Calculated properties

[DFT (r2SCAN)] LiLa₂FeO₆ (R3̄), O-site S (S_O), substitution level 1/24 (remark: not the ground state): lattice constant a = 5.515 Å, lattice constant c = 13.25 Å, mean distance from the doped site to its 2 nearest neighbours = 2.188 Å, change in volume per atom = 3.975 %
[DFT (r2SCAN)] L1₂-ordered Pt₃Ag, Pt-site Mo (Mo_Pt), substitution level 1/24: lattice constant a = 3.969 Å, mean distance from the doped site to its 12 nearest neighbours = 2.770 Å, change in volume per atom = 0.074 %
[DFT (r2SCAN)] SrNi₂Ga₉ (P6/mmm), Ga-site In (In_Ga) (2-fold site), substitution level 1/18: lattice constant a = 7.927 Å, lattice constant c = 3.935 Å, change in volume per atom = 2.698 %
[DFT (r2SCAN)] Mg₃CdSn₂O₈ (Imm2), O-site N (N_O) (next to 1 Cd, 2 Mg and 1 Sn), substitution level 1/16: lattice constant a = 6.128 Å, lattice constant b = 6.350 Å, lattice constant c = 8.806 Å, mean distance from the doped site to its 4 nearest neighbours = 2.140 Å, change in volume per atom = 0.818 %
[hybrid DFT (HSE06)] orthorhombic LaGaO3 (Pnma), Co substituting for Ga, 1 in 8: lattice constant a = 5.500 Å, lattice constant b = 7.798 Å, lattice constant c = 5.505 Å
[DFT (PBEsol)] Ta₂GaC MAX phase, Ta-site Zn (Zn_Ta), substitution level 1/16: lattice constant a = 3.089 Å, lattice constant c = 13.54 Å, mean distance from the doped site to its 3 nearest neighbours = 2.248 Å, change in volume per atom = -0.133 %
[r²SCAN+rVV10] SnSTe (P2₁/m): lattice constant a = 6.279 Å, lattice constant b = 4.014 Å, lattice constant c = 6.927 Å, density = 5.458 g/cm³, mean distance to the nearest neighbour = 2.716 Å, mean distance from S to its 3 nearest neighbours = 2.606 Å
[DFT (r2SCAN)] MgCdHg₃S₅ (R3m), S-site Br (Br_S) (next to 1 Cd and 3 Hg), substitution level 1/20: lattice constant a = 4.178 Å, lattice constant c = 51.04 Å, mean distance from the doped site to its 4 nearest neighbours = 2.908 Å, change in volume per atom = 2.018 %
[DFT (r2SCAN)] Li₄Ca₃Si₂N₆ (C2/m): lattice constant a = 5.775 Å, lattice constant b = 9.680 Å, lattice constant c = 5.958 Å [experiment: a = 5.787 Å (single crystal, 295 K, single-crystal X-ray diffraction, on the paper's own axes)]
[DFT (r2SCAN)] SrPt₂B (P3₂12), B-site Cl (Cl_B), substitution level 1/9: lattice constant a = 5.763 Å, lattice constant c = 7.643 Å, change in volume per atom = 3.975 %
[DFT (PBEsol)] Ga3AlBAs5 (Cm): lattice constant a = 12.84 Å, lattice constant b = 19.31 Å, lattice constant c = 9.513 Å
[DFT (r2SCAN)] Ta₄WSe₁₀, Ta-site Sb (Sb_Ta) (site 4 of 4) in a sheet, substitution level 1/8: lattice constant a = 3.487 Å, lattice constant b = 15.18 Å, height between the outermost atoms = 3.410 Å, mean distance from the doped site to its 6 nearest neighbours = 2.765 Å, change in area per atom = 2.747 %